Formula; Symmetry; System; Method; Result; lab value
Be3TeSe2; Cmc21; temperature: 300; r²SCAN+rVV10; κL,c(300 K) from DFT (r2SCAN) + phonon BTE 44.53 W/(m·K); -
ReAlGe; No. 107; temperature: 300; DFT-r2SCAN; "κL,c(300 K) from DFT (r2SCAN) + phonon BTE 18.18 W/(m·K); lattice thermal conductivity enhancement on isotopic purification at room temperature (r2SCAN) 3.0 %"; -
CdGa2SnAs4; No. 82; temperature: 300; r²SCAN+rVV10; κL,c(300 K) from DFT (r2SCAN) + phonon BTE 10.92 W/(m·K); -
Rh2O3; R-3c; temperature: 300, grain: 20; DFT-r2SCAN; κL,c(300 K) from DFT (r2SCAN) + phonon BTE 67.17 W/(m·K); -
Cs3Mo2N5; R-3c; temperature: 300; DFT-r2SCAN; κL,c(300 K) from DFT (r2SCAN) + phonon BTE 1.23 W/(m·K); -
Y2O3; No. 167; temperature: 300; DFT-r2SCAN; κL,c(300 K) from DFT (r2SCAN) + phonon BTE 12.60 W/(m·K); Y2O3 (Ia-3): thermal conductivity 14.8 W/(m K) (polycrystal, 99.99% dense, 295 K, laser flash)
CuSbTeSe; Pnma; temperature: 300; r²SCAN+rVV10; κL,c(300 K) from DFT (r2SCAN) + phonon BTE 0.97 W/(m·K); -
CsHgAlTe3; No. 15; temperature: 300; DFT-r2SCAN; κL,c(300 K) from DFT (r2SCAN) + phonon BTE 0.17 W/(m·K); -
orthorhombic ZnGeN2; -; temperature: 300; DFT-r2SCAN; κL,c(300 K) from DFT (r2SCAN) + phonon BTE 66.72 W/(m·K); -
ZnTe; -; temperature: 300, grain: 50; r²SCAN+rVV10; "κL,c(300 K) from DFT (r2SCAN) + phonon BTE 20.49 W/(m·K); fraction of lattice thermal conductivity κL retained in 50 nm grains at room temperature in r2SCAN with van der Waals interactions 25 %"; thermal conductivity 18 W/(m K) (300 K)
HfSnO4; No. 13; temperature: 300; DFT-r2SCAN; κL,c(300 K) from DFT (r2SCAN) + phonon BTE 18.24 W/(m·K); -
CaSnN2; No. 227; temperature: 300; DFT-r2SCAN; κL,c(300 K) from DFT (r2SCAN) + phonon BTE 12.98 W/(m·K); -
sphalerite (ZnS); -; temperature: 300; DFT-r2SCAN; κL,c(300 K) from DFT (r2SCAN) + phonon BTE 35.91 W/(m·K); thermal conductivity 0.26 W/(cm K) (zincblende, 300 K)
MgBe3O4; No. 215; temperature: 300, grain: 20; DFT-r2SCAN; κL,c(300 K) from DFT (r2SCAN) + phonon BTE 48.37 W/(m·K); -
CaZnSnP2; No. 186; temperature: 300; r²SCAN+rVV10; κL,c(300 K) from DFT (r2SCAN) + phonon BTE 3.73 W/(m·K); -
Ra2AuAs; Fm-3m; temperature: 300; r²SCAN+rVV10; κL,c(300 K) from DFT (r2SCAN) + phonon BTE 1.12 W/(m·K); -
YLF (LiYF4); -; temperature: 300; DFT-r2SCAN; κL,c(300 K) from DFT (r2SCAN) + phonon BTE 6.78 W/(m·K); thermal conductivity 7.2 W/(m K) (along c, 300 K)
CdIn6As4Se4; No. 216; temperature: 300; r²SCAN+rVV10; κL,c(300 K) from DFT (r2SCAN) + phonon BTE 5.31 W/(m·K); -
ordered RuGe0.5Si0.5; No. 4; temperature: 300; DFT-r2SCAN; κL,c(300 K) from DFT (r2SCAN) + phonon BTE 10.74 W/(m·K); -
Ag2InGaTe2Se2; No. 5; temperature: 300; DFT-r2SCAN; κL,c(300 K) from DFT (r2SCAN) + phonon BTE 0.73 W/(m·K); -
calcite-type GaBO3; R-3c; temperature: 300; DFT-r2SCAN; κL,c(300 K) from DFT (r2SCAN) + phonon BTE 17.49 W/(m·K); -
SrZn2Sb2; Pnma; temperature: 300; r²SCAN+rVV10; κL,c(300 K) from DFT (r2SCAN) + phonon BTE 0.76 W/(m·K); SrZn2Sb2 (P-3m1): thermal conductivity 2.18 W/(m K) (295 K, less the electrons' part, published total)
In2S3; P3112; temperature: 300; DFT-r2SCAN; κL,c(300 K) from DFT (r2SCAN) + phonon BTE 0.79 W/(m·K); -
B4As3P; P-43m; temperature: 300; DFT-r2SCAN; κL,c(300 K) from DFT (r2SCAN) + phonon BTE 393.73 W/(m·K); -